Calculations on the (110) surface of antifluorite Rb2Se (space group Fm-3m) (23.0 Å film) with r2SCAN+D3(BJ)-ATM yield a γ$_{surf}$ of 0.29 J/m^2.

With GGA-PBE, we obtain for a monoclinic Mg$_5$ZnO$_6$(100) slab (space group C2/m, #12) (9.0 Å film) an EA of 2.84 eV.

Calculations on the (111) surface of CuRu3 (space group Pm-3m) (8.6 Å film) with GGA-PBEsol yield a WF of 5.17 eV.

Calculations on the (100) surface of ZnSnO3 (space group C2/m) (19.0 Å film) with SevenNet-0 (machine-learned potential) yield a γ$_{surf}$ of 0.56 J/m^2.

Calculations on a CuPt-ordered InGaP$_2$(11$\bar{2}$0) slab (space group R3m, #160) (8.1 Å film) with PET-MAD-S 1.6 (machine-learned potential) yield a γ$_{surf}$ of 0.72 J/m^2.

Calculations on a neutral vacancy on the aluminum sublattice in trigonal Ga$_2$AlP$_3$ (space group P3m1, #156) (24-atom cell, from the pure elements) with GGA-PBEsol (remark: doubtful: it includes the strain energy of another functional's geometry) yield a formation energy E$_f$ of 4.73 eV.

With RPBE, we obtain for a rhombohedral NaFeO$_2$(11$\bar{2}$0) slab (space group R$\bar{3}$m, #166) (5.7 Å film) a density of states N(E) averaged over approximately E$_F$ ± 0.2 eV of 0.608 states/eV per atom, a spin polarization near the Fermi level of -1.41 % and a highest spin moment of any atom of 2.600 μ_B.

Calculations on a neutral gallium-on-aluminum antisite (site 3 of 5) in monoclinic GaAl$_5$Sb$_6$ (space group Pm, #6) (24-atom cell) with revTPSS yield a calculated largest energy gap near the Fermi level of 0.775 eV and a calculated energy of the lowest unoccupied state relative to the highest occupied state of 0.775 eV.

With WC, we obtain for a hexagonal In(0001) slab (space group P6$_3$/mmc, #194) (13.6 Å film) (remark: doubtful) a density of states N(E) averaged over approximately E$_F$ ± 0.2 eV of 0.543 states/eV per atom.

Calculations on a 2D slab of SnS$_2$ with PBE+D3(BJ) yield an EA of 5.23 eV.

Calculations on a (110)-oriented slab of WSi$_2$ (about 9 Å thick) with GGA-PBEsol yield a length of lattice vector a of 4.535 Å, a b-axis lattice constant of 7.827 Å, an average distance from each atom to its closest neighbor of 2.525 Å and a thickness between the outermost atoms of 6.909 Å.

Calculations on monoclinic ScAl$_3$O$_6$ (space group Cm, #8) with SCAN (remark: doubtful) yield an electron effective mass of 1.66 m₀.

Calculations on the (010) facet of mohite (Cu$_2$SnS$_3$) (5.7 Å film) with GGA-PBEsol yield an average distance from each atom to its closest neighbor of 2.276 Å, a slab thickness between the outermost nuclei of 4.192 Å and a shortest interatomic distance of 2.228 Å.

With PBE+D3, we obtain for a neutral vacancy on the selenium sublattice (site 3 of 3) in trigonal Al$_4$Se$_3$S (space group P3m1, #156) (32-atom cell, from the pure elements) a formation energy E$_f$ of 3.37 eV.

Calculations on a neutral Pb vacancy in PbSnO2 (space group I-4m2) (32-atom cell, from the pure elements) with r2SCAN+rVV10 yield a formation energy E$_f$ of 2.64 eV.

Calculations on a 2D slab of monoclinic Li$_3$AlGa$_2$S$_6$ (space group C2, #5) (3 layers) with PBE+D3 yield an EA of 4.59 eV.

Calculations on YGaO3 (space group R3c) with GGA-PBE yield a harmonic mean of the directional hole effective masses of 2.785 m₀, a G$_H$ of 63.21 GPa, a VRH Young's modulus of 163.1 GPa, a highest zone-center phonon frequency of the computed cell of 629.3 cm^-1, a mixing energy relative to Y$_2$O$_3$ and Ga$_2$O$_3$ in the R$\bar{3}$c structure of 15.65 meV/atom and an isotropic Poisson ratio (VRH) of 0.290.

Calculations on an orthorhombic AuCuSn$_8$(010) slab (space group C222, #21) (11.7 Å film) with GGA-PBE yield a γ$_{surf}$ of 0.32 J/m^2.

With non-SCC DFTB (tight binding), we obtain for an orthorhombic SiO$_2$(100) slab (space group Pna2$_1$, #33) (5.1 Å film) a γ$_{surf}$ of 0.92 J/m^2. In experiments on SiO2 (amorphous), the mean surface energy is 0.26 J/m² (296 K, total surface energy, anhydrous, heat of solution).

Calculations on a trigonal CoNi$_2$Si$_6$(10$\bar{1}$0) slab (space group P$\bar{3}$m1, #164) (6.6 Å film) with GGA-PBEsol yield a calculated E$_{gap}$ of 0.00 eV.

With optB88-vdW, we obtain for rhombohedral Ag$_3$Au$_2$CuSn$_6$ (space group R$\bar{3}$, #148) (remark: doubtful: it includes the strain energy of another functional's geometry) a ΔH$_f$ of -0.06 eV atom⁻¹.

Calculations on orthorhombic TiFe$_3$Co$_2$ (space group Cmmm, #65) with PET-OMat-S (machine-learned potential) yield an atomic volume of 12.0 Å³ per atom.

Calculations on a L10 NiFe(110) slab (space group P4/mmm, #123) (10.5 Å film) with PW91 (remark: doubtful: it includes the strain energy of another functional's geometry) yield a γ$_{surf}$ of 2.51 J/m^2.

With GGA-PBE, we obtain for a 2D slab of monoclinic ZrTiS$_2$Se$_2$ (space group Pm, #6) (1 layer) a calculated E$_{gap}$ of 0.00 eV.

Calculations on monoclinic InScO$_3$ (space group C2/m, #12) with GGA-PBE yield a mean nearest-neighbour (NN) distance of scandium for a coordination number of 6 of 2.163 Å.

With GGA-PBEsol, we obtain for titanium-site scandium in hexagonal TiSiC$_2$ (space group P6$_3$mc, #186) (1 in 8) a length of lattice vector a of 3.225 Å, a cell parameter along the c axis of 10.40 Å, a mean dopant-site bond length (CN = 4) of 2.129 Å and an atomic volume change ΔΩ/Ω$_0$ of 1.325 %.

Calculations on a L10 PtZn(110) slab (space group P4/mmm, #123) (18.3 Å film) with PET-OMAD-S (machine-learned potential) yield a γ$_{surf}$ of 1.70 J/m^2.

With HSE, we obtain for a monoclinic ZnCd$_2$Hg$_3$S$_3$Te$_3$(010) slab (space group Cm, #8) (6.5 Å film) an E$_{vac}$ − E$_{VBM}$ of 5.87 eV.

Calculations on spinel CdAl$_2$O$_4$ with DFT-LDA yield a ΔH$_f$ of -2.96 eV atom⁻¹. Experiment gives CdAl2O4 (Fd-3m) a formation enthalpy of -1917 kJ/mol (298 K, Kubaschewski's thermochemical tables).

Calculations on a neutral vacancy on the nitrogen sublattice in 2H-AlN (36-atom cell) with PBE+D3(BJ) yield a net magnetic moment of the simulation cell (spin only) of 1 μ_B and a highest spin moment of any atom of 0.051 μ_B.

With DFT-LDA, we obtain for trigonal InGaAlP$_3$ (space group P3m1, #156) a calculated direct gap E$_g$,dir of 0.993 eV.

With SevenNet-l3i5 (machine-learned potential), we obtain for a neutral vacancy on the nitrogen sublattice in hexagonal ZrN (space group P6$_3$/mmc, #194) (36-atom cell, N-rich) a formation energy E$_f$ of 3.00 eV.